Compound, Space group, Case, Method, Remark, Result, lab value
GeTiO3, -, nanosheet, PBE, -, calculated max. energy gap near EF 1.776 eV; calculated energy of the lowest unoccupied state relative to the highest occupied state 1.776 eV, -
germanium nitride (Ge3N4), I-43d, -, PBE0@PBE, -, calculated max. energy gap near EF 4.091 eV; calculated energy of the lowest unoccupied state relative to the highest occupied state 4.091 eV, -
β-lithium arsenate, -, -, HSE06@PBE, -, calculated max. energy gap near EF 6.485 eV; calculated energy of the lowest unoccupied state relative to the highest occupied state 6.485 eV, -
Zn5S4Se, I-4, "point defect Hg_{Zn} (next to 4 S), 1 of 15 replaced", HSE06@PBE, -, calculated max. energy gap near EF 2.625 eV; calculated energy of the lowest unoccupied state relative to the highest occupied state 2.625 eV, -
CuMgP, Pnma, -, r2SCAN, -, calculated max. energy gap near EF 0.206 eV; calculated energy of the lowest unoccupied state relative to the highest occupied state 0.206 eV, -
Sc3InGa2N6, Cm, "neutral Sc vacancy (site 2 of 3), 24-atom cell", r2SCAN, -, calculated max. energy gap near EF 1.397 eV; calculated energy of the lowest unoccupied state relative to the highest occupied state 0.000 eV, -
MoWSe4, P-3m1, -, r2SCAN+rVV10, -, calculated max. energy gap near EF 0.857 eV; calculated energy of the lowest unoccupied state relative to the highest occupied state 0.857 eV, "Mo0.5W0.5Se2 (monolayer, P63/mmc): optical gap = 1.63 eV (monolayer, 12 K, photoluminescence)"
β-silicon nitride, -, "point defect O_{N} (site 1 of 2), 1 of 16 replaced", PBE, -, calculated max. energy gap near EF 4.166 eV; calculated energy of the lowest unoccupied state relative to the highest occupied state 0.000 eV, undoped Si3N4 (amorphous): band gap = 5.0 eV (approximate value)
Al3GaAs2SbP, Pm, -, r2SCAN, -, calculated max. energy gap near EF 0.930 eV; calculated energy of the lowest unoccupied state relative to the highest occupied state 0.930 eV, -
epsilon-gallium selenide, -, "neutral point defect F_{i}, periodic cell with 32 atoms", rSCAN, -, calculated max. energy gap near EF 1.150 eV; calculated energy of the lowest unoccupied state relative to the highest occupied state 0.000 eV, "undoped GaSe (epsilon (2H) layered polytype, P-6m2): band gap = 1.95 eV (optical absorption)"
6H-silicon carbide, -, -, PBE+D3(BJ), -, calculated max. energy gap near EF 2.023 eV; calculated energy of the lowest unoccupied state relative to the highest occupied state 2.023 eV, band gap = 3.03 eV (6H)
Sc2GaN3, I4/mmm, "Cd substituting for Ga, 1 in 5", MS2, doubtful: this method may have relaxed the cell to another structure than the given one, calculated max. energy gap near EF 0.911 eV, -